Simulation summary

In1 Y2 Zn1 (110) surface (Fm-3m), 10.3 Å thick | hybrid DFT (HSE06) (remark: doubtful) | density of states within about 0.2 eV of the Fermi level 0.728 states/eV per atom
BaMgSi (Pnma), (010) surface, 11.9 Å film | DFT-PBEsol (remark: doubtful: the gap is so narrow that the bands may be crossed or inverted) | computed band gap 0.09 eV
HfZrTi2N4 (P4mm) | r2SCAN+rVV10 | formation energy -1.97 eV/atom
Nb3 Rh7 (100) surface (C2/m), 6.9 Å thick | r2SCAN+D3(BJ)-ATM | computed band gap 0.00 eV
MoCr2 (Fd-3m), W substituting for Cr, 1 in 16 | vdW-DF-C09 (remark: doubtful: it includes the strain energy of another functional's geometry) | substitution energy 0.62 eV
Mg1 Pb4 S2 Se3 (11-20) surface (R3m), 4.2 Å thick | hybrid DFT (HSE06) (remark: doubtful: the cells may differ in a second way, such as a distortion that only some of them made, so their differences needn't come from the stated change) | ionization potential 5.46 eV
alpha-PbO2-type SnO2 (Pbcn), Si substituting for O, 1 in 16 | DD-r2SCANH (remark: doubtful) | computed widest gap near the Fermi level 2.137 eV [observed: SnO2 (Pbcn): band gap 3.74 eV (film, optical transmission)]
Al2 Ni2 Y1 (100) surface (I4/mmm), 4.0 Å thick | hybrid DFT (HSE06) | density of states within about 0.2 eV of the Fermi level 0.484 states/eV per atom
Fe3 Li1 O12 Sr4 (Im-3m) | HSE12s | largest spin moment on one atom 3.336 μB
Sc3PdSn2 (P4/mmm) | hybrid DFT (HSE06) | computed band gap 0.00 eV
K5AuCl4 (C2/m), (010) surface, 6.7 Å film | DFT-PBEsol | surface energy 0.27 J/m2
Au1 Bi1 In1 (P3m1) | DFT (r2SCAN) | volume 26.4 Å³/atom